First-principles data

r²SCAN run on Ti2CrN3 (P-3m1) finished: net magnetic moment = 0.43 μB per atom
GGA-PBEsol run on tetragonal FeCo2PtNi4 (P-4m2, tetragonal) finished: net magnetic moment = 1.12 μB per atom
GGA-PBEsol run on Cr3RuCN3 (P3m1), on the lattice of Mo3RuCN3 finished: net magnetic moment = 0.36 μB per atom
GGA-PBE run on ferrite (Fe) finished: net magnetic moment = 2.20 μB per atom [measured: saturation moment per atom = 2.22 μB (ground state)]
BLYP run on antiperovskite Fe3NiN finished: net magnetic moment = 1.56 μB per atom [measured: saturation moment per atom = 1.43 μB (powder)]
GGA-PBE run on trigonal RuRhCo2 (P3m1, trigonal), under biaxial strain of +1.5% in the (0001) plane, other dimensions fixed finished: net magnetic moment = 0.81 μB per atom
GGA-PBE run on tetragonal MnNi (P4/mmm, tetragonal), in the MnPd lattice finished: net magnetic moment = 0.00 μB per atom
rev-vdW-DF2 run on trigonal VPt2Se6 (P-3m1, trigonal) finished: net magnetic moment = 0.14 μB per atom
GGA-PBE run on SrRuO3 (I4/mcm), +2.4% biaxial strain in the (001) plane, other dimensions held finished: net magnetic moment = 0.39 μB per atom [measured: unstrained SrRuO3 (perovskite): saturation moment per atom = 0.32 μB (approximate, ground state)]
r²SCAN run on HfCrC2 (P4/mmm) (remark: not the ground state) finished: net magnetic moment = 0.50 μB per atom
GGA-PBE run on trigonal Cu2CdGeO4 (P-3m1, trigonal) finished: net magnetic moment = 0.08 μB per atom
r²SCAN run on monoclinic Cs4Cr2O5 (C2/c, monoclinic) finished: net magnetic moment = 0.00 μB per atom
GGA-PBEsol run on trigonal NaFe2O3 (P-3m1, trigonal), under uniaxial strain of +1.5% in the [1-100] direction (remark: not the ground state) finished: net magnetic moment = 1.50 μB per atom
LDA (VWN) run on cubic CuCoNi2 (F-43m, cubic) finished: net magnetic moment = 0.64 μB per atom
GGA-PBEsol run on hexagonal LaCrGe3 (P63/mmc, hexagonal), (10-10) in-plane biaxial strain of -1.5% finished: net magnetic moment = 0.23 μB per atom [measured: unstrained LaCrGe3 (hexagonal, P63/mmc): saturation moment per atom = 0.25 μB]
HSE run on trigonal NbMo2ReS8 (P3m1, trigonal), (0001) in-plane biaxial strain of -1.5% (remark: doubtful: the k-mesh, or the interpolation on it, may be too coarse) finished: net magnetic moment = 0.12 μB per atom
r²SCAN run on CoPd5Br2, two-dimensional structure, in the CoPd5I2 lattice finished: net magnetic moment = 0.49 μB per atom
GGA-PBEsol run on orthorhombic GdLaRu4Si4 (Cmmm, orthorhombic), under biaxial strain of +1% in the (010) plane, other dimensions fixed finished: net magnetic moment = 0.71 μB per atom
GGA-PBEsol run on MnAgBr2 (R3m) finished: net magnetic moment = 1.05 μB per atom
WC run on orthorhombic BaCoSO (Cmcm, orthorhombic), under uniaxial strain of +1.5% in the [010] direction finished: net magnetic moment = 0.72 μB per atom
revPBE run on tetragonal MnFe2CoNi8 (P4/mmm, tetragonal) finished: net magnetic moment = 1.31 μB per atom
optB86b-vdW run on CoNiBr4, two-dimensional structure finished: net magnetic moment = 0.80 μB per atom
GGA-PBEsol run on cubic CaMnO3, at 5 GPa finished: net magnetic moment = 0.00 μB per atom
r²SCAN run on Ni2FeSi (Fm-3m), on the lattice of Ru2FeSi finished: net magnetic moment = 0.91 μB per atom
GGA-PBEsol run on rhombohedral Co6Cu (R-3m, rhombohedral), (0001) in-plane biaxial strain of +2% finished: net magnetic moment = 1.38 μB per atom
WC run on monoclinic Hg2Mn3O8 (C2/m, monoclinic) finished: net magnetic moment = 0.69 μB per atom
GGA-PBEsol run on Al2RuFeO6 (R3), +2.25% biaxial strain in the (0001) plane (remark: doubtful) finished: net magnetic moment = 0.34 μB per atom
r²SCAN run on tetragonal Fe3MnPtNi (P4mm, tetragonal) finished: net magnetic moment = 2.08 μB per atom
optB88-vdW+U run on monoclinic VCuCl2F (C2/m, monoclinic), at 4.5 GPa finished: net magnetic moment = 0.00 μB per atom
GGA-PBEsol run on hexagonal Ti3V3GeSi2 (P-62m, hexagonal) finished: net magnetic moment = 0.17 μB per atom
GGA-PBEsol run on rhombohedral Fe3Co2O5 (R-3m, rhombohedral), under uniaxial strain of -1.5% in the [0001] direction, other dimensions fixed (remark: doubtful) finished: net magnetic moment = 1.78 μB per atom
rSCAN run on cubic KNaVF6 (F-43m, cubic) finished: net magnetic moment = 0.11 μB per atom